When monoclinic scandium aluminum nitride Sc3AlN4 [Pm] (constrained to the In3AlN4 lattice) is calculated with PBEsol, the Hill shear modulus is 56.76 GPa, the Young's modulus E in the Hill approximation is 146.7 GPa, the Poisson's ratio (Hill) is 0.293, the isotropic aggregate VP is 7.767 km/s and the shear sound speed (polycrystalline) is 4.205 km/s.

We ran SevenNet-l3i5 (machine-learned potential) on orthorhombic TeSiO4 [Cmmm] and found that its lowest Γ-point phonon frequency excluding acoustic modes (imaginary reported as negative) is 94.54 cm^-1.

We ran PBE on monoclinic Co2Ni2GeSi3 [Pm] ((100) biaxial strain, ε = -3%) and found that its electronic DOS in a window of about ±0.2 eV centered on the Fermi energy is 0.361 states/eV per atom.

When orthorhombic copper zinc telluride CuZnTe2 [Pmc2_1] is calculated with PBEsol, the electronic DOS in a window of about ±0.2 eV centered on the Fermi energy is 0.529 states/eV per atom.

We ran PBEsol on WSe3 [P4/ncc] and found that its calculated VBM–CBM gap is 0.40 eV.

When hexagonal strontium tin oxide SrSnO3 [P6_3mc] is calculated with r²SCAN+rVV10, the average electron effective mass is 0.36 m_e.

We ran PET-MAD-S 1.6 (machine-learned potential) on LuGaO3 [P63/mmc] (-2.4% biaxial strain in the (11-20) plane, other dimensions held) and found that its E_strain is 18.35 meV per atom and its ⟨σ∥⟩ (tension positive) is -10.84 GPa.

Experimentally, unstrained SiC (P3m1) has a volume of 10.34 Å³/atom (diffraction). We ran PBEsol on 21R-SiC ((10-10) biaxial strain, ε = -0.8%) and found that its volume is 10.2 Å³/atom.